- ordered CuIn₀.₅Ga₀.₅O₂(101̄0) surface (P3̄m1, #164), t_film = 13.6 Å: PBE+U (remark: doubtful: it includes the strain energy of another functional's geometry) γ_surf 0.38 J/m2
- NbVO₄(010) surface (P2₁/c, #14), t_film = 7.1 Å: r2SCAN+D3(BJ) (remark: doubtful: it includes the strain energy of another functional's geometry) γ_surf 1.43 J/m2
- silver indium telluride (R3̄m, #166): r2SCAN lattice parameter a 4.255 Å, lattice parameter c 20.83 Å
- ordered InSe₀.₅S₀.₅ (Cm, #8), neutral S-on-Se antisite defect (site 2 of 3), simulation box of 36 atoms: PBE+D3(BJ) mean outward relaxation of the nearest neighbours around the defect -0.036 Å, maximum host-atom displacement Δr_max 0.040 Å
- AgSe(110) surface (F4̄3m, #216), t_film = 19.0 Å: r2SCAN+D3(BJ) γ_surf 0.46 J/m2
- Zr₃Mg₂O₈ (P6₃mc, #186), neutral Mg-on-Zr antisite defect, simulation box of 26 atoms: PBE0@PBE calculated largest eigenvalue gap in the neighborhood of the Fermi level 3.121 eV, calculated highest occupied to lowest unoccupied eigenvalue gap 2.915 eV, total spin moment per cell 2 μB, largest atomic spin magnetic moment 0.430 μB
- hcp indium, substitutional Al impurity, 1/36 substitution: PBE electronic DOS in a window of about ±0.4 eV centered on the Fermi energy 0.486 states/eV per atom
- Al₁₂MoNb₂Ta (Pmmm, #47): PBEsol ΔEf -0.37 eV atom⁻¹
- layered hexagonal aluminum nitride (P6₃/mmc, #194), substitutional Mg on the Al site, 1/16 substitution: PET-OMat-S+D3(BJ) (machine-learned potential) ΔE_sub 2.02 eV
- gallium nitride, 2D slab: HSE06 electron affinity 2.60 eV
- Nb₅TaN₆ (R32, #155), substitutional Bi on the Nb site (site 1 of 3), dopant: Bi, 5%: r2SCAN electronic DOS in a window of about ±0.4 eV centered on the Fermi energy 0.099 states/eV per atom
- IrRuSi₄(112̄0) surface (R3̄m, #166), t_film = 6.0 Å: PBE average nearest-neighbor distance ⟨dNN⟩ 2.410 Å, film thickness (nucleus to nucleus) 4.064 Å, minimum distance between any two atoms 2.386 Å
- Fe (Fm-3m), Cu substituting for Fe, 1 in 27: r2SCAN+rVV10 (remark: doubtful: the cells may be in different spin or electronic states, so their differences needn't come from the stated change) electronic DOS in a window of about ±0.4 eV centered on the Fermi energy 0.843 states/eV per atom, spin polarization near EF -64.78 %, total spin moment per cell 73 μB, largest atomic spin magnetic moment 2.937 μB
- WSSe, neutral S-on-W antisite defect in a sheet, simulation box of 36 atoms: PBE (remark: doubtful) electron affinity 4.98 eV
- CsSrBr3 (Pnma), (001) surface, 8.1 Å film: PBEsol average nearest-neighbor distance ⟨dNN⟩ 3.056 Å, film thickness (nucleus to nucleus) 6.905 Å, minimum distance between any two atoms 2.890 Å
- GeSi₂N₄ (Pm, #6), substitutional S on the N site (site 4 of 8), dopant: S, 6.25%: PBE+D3 calculated largest eigenvalue gap in the neighborhood of the Fermi level 1.474 eV, calculated highest occupied to lowest unoccupied eigenvalue gap 0.396 eV
- SiO2 (P21), (100) surface, 4.4 Å film: HSE06@PBE ionization energy 9.72 eV; vs expt.: SiO2 (amorphous): ionisation energy 9.4 eV
- TiHfN(100) surface (Cmmm, #65), t_film = 7.0 Å: PBE γ_surf 2.21 J/m2
- B2 NiMn (Pm-3m), (110) surface, 6.1 Å film: revPBE electronic DOS in a window of about ±0.2 eV centered on the Fermi energy 0.734 states/eV per atom, spin polarization near EF -20.59 %, largest atomic spin magnetic moment 3.782 μB
- SnSi4C5 (R3m), neutral Si vacancy (site 2 of 4), 30-atom cell: PBEsol mean outward relaxation of the nearest neighbours around the defect 0.251 Å, maximum host-atom displacement Δr_max 0.300 Å
- 4H-germanium: PBE lattice parameter a 4.072 Å, lattice parameter c 13.34 Å; vs expt.: a = 3.99, c = 13.107 Å (4-layer polytype, powder X-ray diffraction refinement)
- GaIn₂P₃ (P3m1, #156): MACE-MPA-0 (machine-learned potential) atomic volume 24.8 Å^3/atom
- ordered Sn₀.₂₅Si₀.₂₅Ge₀.₅ (R3m, #160): rev-vdW-DF2 calculated energy band gap 0.00 eV
- ordered InTe₀.₅Se₀.₅ (Pmn2₁, #31): rev-vdW-DF2 (remark: doubtful: the gap is so narrow that the bands may be crossed or inverted) calculated smallest valence-to-conduction band gap at the same k-point 0.103 eV
- ordered ZnGe₀.₅Si₀.₅N₂ (P2₁, #4): PBEsol atomic volume 10.8 Å^3/atom
- GaAlAsSb (P3m1), (11-20) surface, 6.2 Å film: HSE06@PBE calculated smallest valence-to-conduction band gap at the same k-point 1.410 eV
- TiNb2TaC4 (P2/m), neutral Nb-on-Ti antisite, 32-atom cell: r2SCAN mean outward relaxation of the nearest neighbours around the defect 0.024 Å, maximum host-atom displacement Δr_max 0.027 Å
- Sc2O3 (R-3c): PET-OMat-S+D3(BJ) (machine-learned potential) atomic volume 11.7 Å^3/atom; vs expt.: Sc2O3 (Ia-3): volume 11.92 Å³/atom (diffraction)
- 2H-BaMnO3 (P63/mmc), (11-20) surface, 8.6 Å film: PBE (remark: not the ground state) largest atomic spin magnetic moment 2.332 μB
- Al12P9Sb2As (Cm): SevenNet-0 (machine-learned potential) bulk elastic modulus 78 GPa
- SnMgGe₂O₄ (Amm2, #38): rVV10 direction-averaged hole mass mh (harmonic mean) 1.396 mₑ, maximum zone-centre vibrational frequency of the computational cell 580.4 cm^-1
- CdNiSb₄ (P2₁/c, #14): PBE lattice parameter a 6.773 Å, lattice constant b 6.639 Å, lattice parameter c 6.632 Å, crystallographic density Dx 7.329 g/cm³, average nearest-neighbor distance ⟨dNN⟩ 2.630 Å, interaxial angle β in the conventional cell 90.06 deg